DFT results

According to rev-vdW-DF2, Al5Ni4Pt (space group No. 123) has a calculated E_gap of 0.0 eV.

At the r²SCAN level, ZnCd2MgTe4 (space group No. 8) shows a calculated E_gap of 1.6 eV.

According to HSEsol, an ultrathin sheet of SnGeSSe has a calculated E_gap of 1.3 eV.

At the GGA-PBEsol level, TiSi3O8 (space group No. 12) shows a calculated E_gap of 1.7 eV.

Measurements on Ba0.5Sr0.5TiO3 (alloy, Pm-3m) find an optical gap of 3.96 eV (film). According to PBE0+D3(BJ)-ATM, BST50 (BaSrTi2O6) (space group No. 99) (-1.6% biaxial strain in the (001) plane) has a calculated E_gap of 4.1 eV.

Experimentally, MoSSe (P3m1) has an optical gap of 1.78 eV (film, 1 layer, 0 K, photoluminescence of the neutral exciton). According to HSE06@PBE, MoSSe (space group No. 187) (-2.4% biaxial strain in the (0001) plane, other dimensions held) has a calculated E_gap of 1.2 eV.

According to rSCAN, Ge4S2SeTe (space group Pm) (+1% biaxial strain in the (001) plane) has a calculated E_gap of 0.9 eV.

At the r²SCAN level, Ni2CoMn (space group No. 47) (-1.6% biaxial strain in the (001) plane) (remark: not the ground state) shows a calculated E_gap of 0.0 eV.

At the r²SCAN level, InBPAs (space group No. 160) (on the lattice of GaBPAs) shows a calculated E_gap of 0.0 eV.

In experiments on ZrGe (Pnma), the band gap is 0 eV (metallic, no gap). At the GGA-PBE level, zirconium monogermanide (ZrGe) (space group No. 63) shows a calculated E_gap of 0.0 eV.

At the HSEsol level, Sn2VS5Se (space group No. 156) (-2.4% uniaxial strain along [1-100], other dimensions held) shows a calculated E_gap of 0.0 eV.

According to GGA-PBEsol, PtNi4Cu5 (space group P4/mmm) has a calculated E_gap of 0.0 eV.

Experimentally, MgZnO2 (alloy, P63mc) has a band gap of 4.5 eV (film). At the PBE+D3(BJ) level, MgZnO2 (space group R-3m) shows a calculated E_gap of 2.6 eV.

At the HSE level, ordered Sc0.5Al0.5N (space group No. 12) (-3% uniaxial strain along [001], other dimensions held) shows a calculated E_gap of 1.7 eV.

Measurements on Ti2O3 (R-3c) find a band gap of 0.2 eV (corundum, optical conductivity). At the GFN1-xTB (tight binding) level, tistarite (titanium(III) oxide) shows a calculated E_gap of 0.0 eV.

According to rVV10, PbNiCoMn (space group No. 216) (on the lattice of MnCoNiSn) has a calculated E_gap of 0.0 eV.